Calculated properties

r2SCAN+rVV10 predicts that tetragonal CaHgCd2Se4 (space group I-42m, No. 121) has a lattice thermal conductivity along the a axis at 300 K from the Boltzmann transport equation with r2SCAN of 0.66 W m-1 K-1, a lattice thermal conductivity along the b axis at 300 K (BTE, r2SCAN) of 0.66 W m-1 K-1, a r2SCAN BTE lattice thermal conductivity along c at 300 K of 0.57 W m-1 K-1, a Λ50 at 300 K (phonon BTE, r2SCAN) of 4.8 nm, a Tr(κL)/3 of the isotopically pure material at 300 K (BTE, r2SCAN functional) of 0.63 W m-1 K-1 and a τ_4ph⁻¹/τ_tot⁻¹ for heat-carrying modes (r2SCAN-BTE, T = 300 K) of 35.7 %.
r2SCAN+rVV10 predicts that triclinic Al2Sn4O10(O2) (space group P-1, No. 2) has a lattice thermal conductivity along the a axis at 300 K from the Boltzmann transport equation with r2SCAN of 3.12 W m-1 K-1, a lattice thermal conductivity along the b axis at 300 K (BTE, r2SCAN) of 2.67 W m-1 K-1, a r2SCAN BTE lattice thermal conductivity along c at 300 K of 2.66 W m-1 K-1, a Λ50 at 300 K (phonon BTE, r2SCAN) of 8.7 nm, a Tr(κL)/3 of the isotopically pure material at 300 K (BTE, r2SCAN functional) of 3.16 W m-1 K-1 and a τ_4ph⁻¹/τ_tot⁻¹ for heat-carrying modes (r2SCAN-BTE, T = 300 K) of 18.6 %.
r2SCAN+rVV10 predicts that orthorhombic CaSc2S4 (space group Pnma, No. 62) has a lattice thermal conductivity along the a axis at 300 K from the Boltzmann transport equation with r2SCAN of 2.25 W m-1 K-1, a lattice thermal conductivity along the b axis at 300 K (BTE, r2SCAN) of 6.16 W m-1 K-1, a r2SCAN BTE lattice thermal conductivity along c at 300 K of 3.12 W m-1 K-1, a Λ50 at 300 K (phonon BTE, r2SCAN) of 16.7 nm, a Tr(κL)/3 of the isotopically pure material at 300 K (BTE, r2SCAN functional) of 3.89 W m-1 K-1 and a τ_4ph⁻¹/τ_tot⁻¹ for heat-carrying modes (r2SCAN-BTE, T = 300 K) of 13.2 %.
DFT (r2SCAN) gives orthorhombic MgB4 (space group Pnma, No. 62) a lattice thermal conductivity along the a axis at 300 K from the Boltzmann transport equation with r2SCAN of 12.25 W m-1 K-1, a lattice thermal conductivity along the b axis at 300 K (BTE, r2SCAN) of 17.18 W m-1 K-1, a r2SCAN BTE lattice thermal conductivity along c at 300 K of 12.82 W m-1 K-1, a Λ50 at 300 K (phonon BTE, r2SCAN) of 28.7 nm, a Tr(κL)/3 of the isotopically pure material at 300 K (BTE, r2SCAN functional) of 15.26 W m-1 K-1 and a τ_4ph⁻¹/τ_tot⁻¹ for heat-carrying modes (r2SCAN-BTE, T = 300 K) of 9.0 %.
DFT (r2SCAN) predicts that Cu2MgSiTeS3 (space group Cm) has a lattice thermal conductivity along the a axis at 300 K from the Boltzmann transport equation with r2SCAN of 4.70 W m-1 K-1, a lattice thermal conductivity along the b axis at 300 K (BTE, r2SCAN) of 4.69 W m-1 K-1, a r2SCAN BTE lattice thermal conductivity along c at 300 K of 4.41 W m-1 K-1, a Λ50 at 300 K (phonon BTE, r2SCAN) of 110.8 nm, a Tr(κL)/3 of the isotopically pure material at 300 K (BTE, r2SCAN functional) of 4.52 W m-1 K-1 and a r2SCAN four-phonon scattering fraction for heat-carrying modes at 300 K of 12.7 %.
r2SCAN+rVV10 predicts that orthorhombic Y3AuO (space group Cmcm, No. 63) (remark: without scattering by electrons; metallic, and in good metals electrons carry most of the heat; the lattice part leaves out scattering by electrons, so may be too high) has a lattice thermal conductivity along the a axis at 300 K from the Boltzmann transport equation with r2SCAN of 3.39 W m-1 K-1, a lattice thermal conductivity along the b axis at 300 K (BTE, r2SCAN) of 2.18 W m-1 K-1, a r2SCAN BTE lattice thermal conductivity along c at 300 K of 2.24 W m-1 K-1, a Tr(κL)/3 of the isotopically pure material at 300 K (BTE, r2SCAN functional) of 2.60 W m-1 K-1 and a κL along the highest-κ direction at 300 K (r2SCAN, BTE) of 3.39 W m-1 K-1.
DFT (r2SCAN) gives PtGeS (space group Pca21) a lattice thermal conductivity along the a axis at 300 K from the Boltzmann transport equation with r2SCAN of 23.04 W m-1 K-1, a lattice thermal conductivity along the b axis at 300 K (BTE, r2SCAN) of 18.99 W m-1 K-1, a r2SCAN BTE lattice thermal conductivity along c at 300 K of 25.28 W m-1 K-1, a Λ50 at 300 K (phonon BTE, r2SCAN) of 141.9 nm, a Tr(κL)/3 of the isotopically pure material at 300 K (BTE, r2SCAN functional) of 23.30 W m-1 K-1 and a τ_4ph⁻¹/τ_tot⁻¹ for heat-carrying modes (r2SCAN-BTE, T = 300 K) of 3.2 %.
DFT (r2SCAN) predicts that Ti3GeO8 (space group C222) has a lattice thermal conductivity along the a axis at 300 K from the Boltzmann transport equation with r2SCAN of 12.90 W m-1 K-1, a lattice thermal conductivity along the b axis at 300 K (BTE, r2SCAN) of 8.84 W m-1 K-1, a r2SCAN BTE lattice thermal conductivity along c at 300 K of 12.79 W m-1 K-1, a Λ50 at 300 K (phonon BTE, r2SCAN) of 41.1 nm, a Tr(κL)/3 of the isotopically pure material at 300 K (BTE, r2SCAN functional) of 11.58 W m-1 K-1 and a τ_4ph⁻¹/τ_tot⁻¹ for heat-carrying modes (r2SCAN-BTE, T = 300 K) of 6.0 %.
DFT (r2SCAN) gives tetragonal AgAl3As2Te2 (space group P-4m2, No. 115) a lattice thermal conductivity along the a axis at 300 K from the Boltzmann transport equation with r2SCAN of 3.56 W m-1 K-1, a lattice thermal conductivity along the b axis at 300 K (BTE, r2SCAN) of 3.56 W m-1 K-1, a r2SCAN BTE lattice thermal conductivity along c at 300 K of 1.19 W m-1 K-1, a Λ50 at 300 K (phonon BTE, r2SCAN) of 14.7 nm, a Tr(κL)/3 of the isotopically pure material at 300 K (BTE, r2SCAN functional) of 2.79 W m-1 K-1 and a τ_4ph⁻¹/τ_tot⁻¹ for heat-carrying modes (r2SCAN-BTE, T = 300 K) of 23.0 %.
r2SCAN+rVV10 predicts that cubic CaTe (space group F-43m, No. 216) has a lattice thermal conductivity along the a axis at 300 K from the Boltzmann transport equation with r2SCAN of 2.71 W m-1 K-1, a lattice thermal conductivity along the b axis at 300 K (BTE, r2SCAN) of 2.71 W m-1 K-1, a r2SCAN BTE lattice thermal conductivity along c at 300 K of 2.71 W m-1 K-1, a Λ50 at 300 K (phonon BTE, r2SCAN) of 16.7 nm, a Tr(κL)/3 of the isotopically pure material at 300 K (BTE, r2SCAN functional) of 2.74 W m-1 K-1 and a τ_4ph⁻¹/τ_tot⁻¹ for heat-carrying modes (r2SCAN-BTE, T = 300 K) of 20.2 %.
r2SCAN+rVV10 gives MgMoN2 (space group P63/mmc) a lattice thermal conductivity along the a axis at 300 K from the Boltzmann transport equation with r2SCAN of 70.90 W m-1 K-1, a lattice thermal conductivity along the b axis at 300 K (BTE, r2SCAN) of 70.90 W m-1 K-1, a r2SCAN BTE lattice thermal conductivity along c at 300 K of 32.18 W m-1 K-1, a Λ50 at 300 K (phonon BTE, r2SCAN) of 89.6 nm, a Tr(κL)/3 of the isotopically pure material at 300 K (BTE, r2SCAN functional) of 71.57 W m-1 K-1 and a τ_4ph⁻¹/τ_tot⁻¹ for heat-carrying modes (r2SCAN-BTE, T = 300 K) of 1.6 %.
r2SCAN+rVV10 predicts that monoclinic NdYBr3 (space group C2/m, No. 12) has a lattice thermal conductivity along the a axis at 300 K from the Boltzmann transport equation with r2SCAN of 1.29 W m-1 K-1, a lattice thermal conductivity along the b axis at 300 K (BTE, r2SCAN) of 4.08 W m-1 K-1, a r2SCAN BTE lattice thermal conductivity along c at 300 K of 1.55 W m-1 K-1, a Λ50 at 300 K (phonon BTE, r2SCAN) of 21.0 nm, a Tr(κL)/3 of the isotopically pure material at 300 K (BTE, r2SCAN functional) of 2.54 W m-1 K-1 and a τ_4ph⁻¹/τ_tot⁻¹ for heat-carrying modes (r2SCAN-BTE, T = 300 K) of 8.0 %.
r2SCAN+rVV10 gives geikielite (MgTiO3) a lattice thermal conductivity along the a axis at 300 K from the Boltzmann transport equation with r2SCAN of 13.37 W m-1 K-1, a lattice thermal conductivity along the b axis at 300 K (BTE, r2SCAN) of 13.37 W m-1 K-1, a r2SCAN BTE lattice thermal conductivity along c at 300 K of 12.32 W m-1 K-1, a Λ50 at 300 K (phonon BTE, r2SCAN) of 52.5 nm, a Tr(κL)/3 of the isotopically pure material at 300 K (BTE, r2SCAN functional) of 13.18 W m-1 K-1 and a τ_4ph⁻¹/τ_tot⁻¹ for heat-carrying modes (r2SCAN-BTE, T = 300 K) of 4.1 %. In the lab, MgTiO3 (R-3) shows a thermal conductivity of 6.7 W/(m K) (ceramic, 298 K, 1.7% porosity).
r2SCAN+rVV10 gives antifluorite Mg2Ge a lattice thermal conductivity along the a axis at 300 K from the Boltzmann transport equation with r2SCAN of 10.44 W m-1 K-1, a lattice thermal conductivity along the b axis at 300 K (BTE, r2SCAN) of 10.44 W m-1 K-1, a r2SCAN BTE lattice thermal conductivity along c at 300 K of 10.44 W m-1 K-1, a Λ50 at 300 K (phonon BTE, r2SCAN) of 15.0 nm, a Tr(κL)/3 of the isotopically pure material at 300 K (BTE, r2SCAN functional) of 11.17 W m-1 K-1 and a τ_4ph⁻¹/τ_tot⁻¹ for heat-carrying modes (r2SCAN-BTE, T = 300 K) of 7.6 %. Experiment gives it a thermal conductivity of 6.6 W/(m K) (300 K) and a thermal conductivity of 13 W/(m K) (298 K, undoped).
DFT (r2SCAN) gives chalcopyrite ZnSnP2 (space group I-42d) a lattice thermal conductivity along the a axis at 300 K from the Boltzmann transport equation with r2SCAN of 37.97 W m-1 K-1, a lattice thermal conductivity along the b axis at 300 K (BTE, r2SCAN) of 37.97 W m-1 K-1, a r2SCAN BTE lattice thermal conductivity along c at 300 K of 38.88 W m-1 K-1, a Λ50 at 300 K (phonon BTE, r2SCAN) of 411.2 nm, a Tr(κL)/3 of the isotopically pure material at 300 K (BTE, r2SCAN functional) of 43.74 W m-1 K-1 and a τ_4ph⁻¹/τ_tot⁻¹ for heat-carrying modes (r2SCAN-BTE, T = 300 K) of 14.0 %. In the lab, it shows a thermal conductivity of 4.2 W/(m K) (polycrystal, 300 K, flash thermal diffusivity).
r2SCAN+rVV10 predicts that rhombohedral ZnInAsSe (space group R3m, No. 160) has a lattice thermal conductivity along the a axis at 300 K from the Boltzmann transport equation with r2SCAN of 9.79 W m-1 K-1, a lattice thermal conductivity along the b axis at 300 K (BTE, r2SCAN) of 9.79 W m-1 K-1, a r2SCAN BTE lattice thermal conductivity along c at 300 K of 10.59 W m-1 K-1, a Λ50 at 300 K (phonon BTE, r2SCAN) of 105.8 nm, a Tr(κL)/3 of the isotopically pure material at 300 K (BTE, r2SCAN functional) of 10.19 W m-1 K-1 and a τ_4ph⁻¹/τ_tot⁻¹ for heat-carrying modes (r2SCAN-BTE, T = 300 K) of 16.5 %.
DFT (r2SCAN) predicts that orthorhombic TlAc3O6 (space group Cmc2_1, No. 36) has a lattice thermal conductivity along the a axis at 300 K from the Boltzmann transport equation with r2SCAN of 2.45 W m-1 K-1, a lattice thermal conductivity along the b axis at 300 K (BTE, r2SCAN) of 2.42 W m-1 K-1, a r2SCAN BTE lattice thermal conductivity along c at 300 K of 3.71 W m-1 K-1, a Λ50 at 300 K (phonon BTE, r2SCAN) of 53.2 nm, a Tr(κL)/3 of the isotopically pure material at 300 K (BTE, r2SCAN functional) of 2.86 W m-1 K-1 and a τ_4ph⁻¹/τ_tot⁻¹ for heat-carrying modes (r2SCAN-BTE, T = 300 K) of 6.6 %.
DFT (r2SCAN) gives pyrite-type MgO2 a lattice thermal conductivity along the a axis at 300 K from the Boltzmann transport equation with r2SCAN of 39.42 W m-1 K-1, a lattice thermal conductivity along the b axis at 300 K (BTE, r2SCAN) of 39.42 W m-1 K-1, a r2SCAN BTE lattice thermal conductivity along c at 300 K of 39.42 W m-1 K-1, a Λ50 at 300 K (phonon BTE, r2SCAN) of 34.8 nm, a Tr(κL)/3 of the isotopically pure material at 300 K (BTE, r2SCAN functional) of 41.96 W m-1 K-1 and a τ_4ph⁻¹/τ_tot⁻¹ for heat-carrying modes (r2SCAN-BTE, T = 300 K) of 7.2 %.
DFT (r2SCAN) predicts that MoF3 (space group R-3c) (remark: without scattering by spins) has a lattice thermal conductivity along the a axis at 300 K from the Boltzmann transport equation with r2SCAN of 6.21 W m-1 K-1, a lattice thermal conductivity along the b axis at 300 K (BTE, r2SCAN) of 6.21 W m-1 K-1, a r2SCAN BTE lattice thermal conductivity along c at 300 K of 10.60 W m-1 K-1, a Tr(κL)/3 of the isotopically pure material at 300 K (BTE, r2SCAN functional) of 7.72 W m-1 K-1 and a κL along the highest-κ direction at 300 K (r2SCAN, BTE) of 10.60 W m-1 K-1.
DFT (r2SCAN) gives orthorhombic Li4GeO4 (space group Cmcm, No. 63) a lattice thermal conductivity along the a axis at 300 K from the Boltzmann transport equation with r2SCAN of 9.93 W m-1 K-1, a lattice thermal conductivity along the b axis at 300 K (BTE, r2SCAN) of 8.90 W m-1 K-1, a r2SCAN BTE lattice thermal conductivity along c at 300 K of 12.34 W m-1 K-1, a Λ50 at 300 K (phonon BTE, r2SCAN) of 34.4 nm, a Tr(κL)/3 of the isotopically pure material at 300 K (BTE, r2SCAN functional) of 10.58 W m-1 K-1 and a τ_4ph⁻¹/τ_tot⁻¹ for heat-carrying modes (r2SCAN-BTE, T = 300 K) of 5.0 %.
DFT (r2SCAN) gives orthorhombic CdAlON (space group Pmc2_1, No. 26) a lattice thermal conductivity along the a axis at 300 K from the Boltzmann transport equation with r2SCAN of 26.15 W m-1 K-1, a lattice thermal conductivity along the b axis at 300 K (BTE, r2SCAN) of 15.49 W m-1 K-1, a r2SCAN BTE lattice thermal conductivity along c at 300 K of 19.80 W m-1 K-1, a Λ50 at 300 K (phonon BTE, r2SCAN) of 161.6 nm, a Tr(κL)/3 of the isotopically pure material at 300 K (BTE, r2SCAN functional) of 21.31 W m-1 K-1 and a τ_4ph⁻¹/τ_tot⁻¹ for heat-carrying modes (r2SCAN-BTE, T = 300 K) of 8.1 %.
DFT (r2SCAN) predicts that monoclinic Dy2O3 (space group C2/m, No. 12) has a lattice thermal conductivity along the a axis at 300 K from the Boltzmann transport equation with r2SCAN of 3.69 W m-1 K-1, a lattice thermal conductivity along the b axis at 300 K (BTE, r2SCAN) of 4.57 W m-1 K-1, a r2SCAN BTE lattice thermal conductivity along c at 300 K of 3.43 W m-1 K-1, a Λ50 at 300 K (phonon BTE, r2SCAN) of 27.9 nm, a Tr(κL)/3 of the isotopically pure material at 300 K (BTE, r2SCAN functional) of 3.91 W m-1 K-1 and a r2SCAN four-phonon scattering fraction for heat-carrying modes at 300 K of 10.8 %.
DFT (r2SCAN) predicts that tetragonal AgAlTe2 (space group I-42d, No. 122) has a lattice thermal conductivity along the a axis at 300 K from the Boltzmann transport equation with r2SCAN of 1.64 W m-1 K-1, a lattice thermal conductivity along the b axis at 300 K (BTE, r2SCAN) of 1.64 W m-1 K-1, a r2SCAN BTE lattice thermal conductivity along c at 300 K of 1.56 W m-1 K-1, a Λ50 at 300 K (phonon BTE, r2SCAN) of 68.0 nm, a Tr(κL)/3 of the isotopically pure material at 300 K (BTE, r2SCAN functional) of 1.62 W m-1 K-1 and a τ_4ph⁻¹/τ_tot⁻¹ for heat-carrying modes (r2SCAN-BTE, T = 300 K) of 24.8 %.
DFT (r2SCAN) gives monoclinic YAl7N8 (space group Cm, No. 8) a lattice thermal conductivity along the a axis at 300 K from the Boltzmann transport equation with r2SCAN of 39.49 W m-1 K-1, a lattice thermal conductivity along the b axis at 300 K (BTE, r2SCAN) of 42.92 W m-1 K-1, a r2SCAN BTE lattice thermal conductivity along c at 300 K of 40.89 W m-1 K-1, a Λ50 at 300 K (phonon BTE, r2SCAN) of 122.2 nm, a Tr(κL)/3 of the isotopically pure material at 300 K (BTE, r2SCAN functional) of 41.07 W m-1 K-1 and a τ_4ph⁻¹/τ_tot⁻¹ for heat-carrying modes (r2SCAN-BTE, T = 300 K) of 1.6 %.